In the lab, YZn3 (Pnma) shows a formation enthalpy of -158.2 kJ/mol, or -0.4099 eV/atom (powder, 298 K, zinc vapour pressure by dew point). Within DFT-r2SCAN, orthorhombic YZn3 (Cmcm) is found to have an E_f of -0.35 eV atom⁻¹.